Calculated properties

Task: estimate the PET-OMAD-S (machine-learned potential) result for antiperovskite Sc₃InN (space group Pm3̄m) (at 6 GPa).
Answer: volume 16 Å3/atom
Measurements on Sc3InN (Pm-3m) at ambient pressure find a volume of 17.60 Å³/atom (diffraction).

Task: estimate the TASK result for GeHF3 (space group P63) (at 8 GPa).
Answer: directionally averaged hole effective mass (harmonic mean) 2.302 m0